DFT-HSE06 gives cubic Mg6ZrO8 in Fm-3m, cubic a lattice thermal conductivity along a at 600 K by the Boltzmann equation in HSE06 of 3.97 W/(m K), a lattice thermal conductivity along b at 600 K by the Boltzmann equation in HSE06 of 3.97 W/(m K), a lattice thermal conductivity along c at 600 K by the Boltzmann equation in HSE06 of 3.97 W/(m K), a free path beyond which half of the heat is carried at 600 K by the Boltzmann equation in HSE06 of 17.8 nm, a mean lattice thermal conductivity with one isotope of each element at 600 K by the Boltzmann equation in HSE06 of 3.99 W/(m K) and a share of the heat-carrying phonons' scattering that is by four-phonon collisions at 600 K by the Boltzmann equation in HSE06 of 13.0 %. DFT-r2SCAN gives monoclinic Zn3Ta2O8 in C2/c, monoclinic a computed band gap of 4.24 eV. Experiment gives it a band gap of 4.5 eV (powder, UV-Vis diffuse reflectance).